First-principles data

SevenNet-l3i5 (machine-learned potential) gives zirconium vanadium nitride (ZrVN<sub>2</sub>) (P-3m1, no. 164) a Hill shear modulus of 100.3 GPa, a Young's modulus (Voigt–Reuss–Hill average) of 271.0 GPa, a single-crystal elastic constant C11 of 392.6 GPa, a single-crystal elastic constant C12 of 208.6 GPa, a single-crystal elastic constant C13 of 244.0 GPa and a single-crystal elastic constant C33 of 653.0 GPa.

PBE+D3(BJ) gives 1T-SnSe2 (P-3m1) (at 6 GPa) a relative volume change of -11.82 %.

HSE06@PBE gives CdZnS2 (P3m1) (at 6 GPa) a theoretical electronic band gap of 2.63 eV.

PBE gives MgCdTi2O6 (R3) (+1.2% uniaxial strain along [1-100]) a unit cell dimension c of 14.41 Å, a density of 4.797 g/cc, an avg. NN distance r<sub>NN</sub> of 1.941 Å, a shortest bond length from Cd to its first coordination sphere of 2.223 Å, a largest Cd–ligand distance in the first coordination shell of 2.464 Å and a mean transverse normal strain of -0.382 %.

PBEsol gives an ultrathin sheet of ordered Ge<sub>0.5</sub>Sn<sub>0.5</sub>SSe (under an in-plane biaxial strain of +1.2%) a lowest optical-branch frequency at the BZ center (negative for an imaginary mode) of 75.09 cm-1.

LDA gives Al<sub>7</sub>P<sub>2</sub>As<sub>5</sub> (R3m, no. 160) an E<sub>form</sub> of -0.53 eV/atom.

PBEsol predicts that baddeleyite (ZrO<sub>2</sub>) (remark: doubtful: the differences between the cells may be largely numerical noise or rounding) has a directionally averaged hole effective mass (harmonic mean) of 2.381 mₑ.

r2SCAN gives melilite-type Ba<sub>2</sub>MnGe<sub>2</sub>O<sub>7</sub> a highest spin magnetic moment among all atomic sites of 4.490 μB.

PBE gives the Mo-Ir-Co-Ni compound MoIrCoNi (Pmmm, no. 47) (+3% [100]/[001] shear strain) a theoretical electronic band gap of 0.00 eV.

PBE predicts that InGaNAs (P3m1, no. 156) has a lowest optical-branch frequency at the BZ center (negative for an imaginary mode) of 47.61 cm-1.

PBE predicts that ordered AlSb<sub>0.5</sub>P<sub>0.5</sub> (P-4m2, no. 115) has a volume of 25.2 Å3/atom.

PET-OMat-S (machine-learned potential) predicts that IrRhAl2 (P4/mmm) has a B<sub>0</sub> of 208 GPa.

HSE06 predicts that gallium aluminum nitride (Ga<sub>2</sub>AlN<sub>3</sub>) (P6<sub>3</sub>mc, no. 186) has a theoretical electronic band gap of 3.84 eV. Measurements on Ga2AlN3 (alloy, P63mc) find a band gap of 4.09 eV (film, photoluminescence peak).

HSE06 predicts that AuBiTe<sub>2</sub>O<sub>8</sub> (P2, no. 3) (remark: doubtful: the cell's symmetry or starting geometry may have kept it from a lower structure) has a theoretical electronic band gap of 1.88 eV.

LAK gives B2 MgPd (+2% [001] uniaxial strain) a volume of 16.4 Å3/atom. In the lab, unstrained MgPd (Pm-3m) shows a volume of 15.78 Å³/atom (diffraction).

PBEsol predicts that the Pt-Cu-Al compound Pt<sub>2</sub>CuAl<sub>5</sub> (Pm, no. 6) has a volume of 14.6 Å3/atom.

LDA+U predicts that barium lead zirconium oxide (BaPbZr<sub>2</sub>O<sub>6</sub>) (P4/mmm, no. 123) (in the BaPbTi<sub>2</sub>O<sub>6</sub> lattice) has a theoretical minimum direct band gap of 3.637 eV.

GFN1-xTB (tight binding) gives NbMoSe4 (P-6m2) (remark: doubtful: it relaxed to a cell whose proportions differ from the given one's by over 8%) a volume of 18.8 Å3/atom.

PBE+D3(BJ) predicts that In<sub>2</sub>B<sub>2</sub>N<sub>3</sub>P (P3m1, no. 156) has a volume of 13.1 Å3/atom.

CHGNet 0.3.0 (machine-learned potential) gives barium strontium titanium oxide (Ba<sub>2</sub>SrTi<sub>3</sub>O<sub>9</sub>) (Cmmm, no. 65) (pressure: 12 GPa) a volume of 12.1 Å3/atom.

r2SCAN+rVV10 predicts that a sheet of Ge2SeTe (+1.5% biaxial strain in its plane) has an E<sub>vac</sub> − E<sub>CBM</sub> of 3.67 eV.

HSE06@PBE gives GeSiN<sub>2</sub>O (Cm, no. 8) ((001) plane strained biaxially by +1.5%) a theoretical electronic band gap of 5.16 eV.

PBEsol gives an ultrathin sheet of Cr<sub>4</sub>S<sub>3</sub>OBr<sub>4</sub> (under an in-plane biaxial strain of +1%) an avg. NN distance r<sub>NN</sub> of 2.292 Å, a thickness between the outermost atoms of 5.560 Å, a shortest bond length from O to its first coordination sphere of 2.064 Å and a largest O–ligand distance in the first coordination shell of 2.176 Å.

MACE-MPA-0 (machine-learned potential) predicts that zirconium molybdenum nitride (Zr<sub>4</sub>MoN<sub>5</sub>) (R-3m, no. 166) has a single-crystal elastic constant C44 of 129.0 GPa, a VRH Poisson's ratio of 0.315, a longitudinal sound velocity v<sub>l</sub> (polycrystalline) of 7.096 km s⁻¹, a shear sound speed (polycrystalline) of 3.687 km s⁻¹ and a Debye temperature derived from elastic moduli of 537.8 K.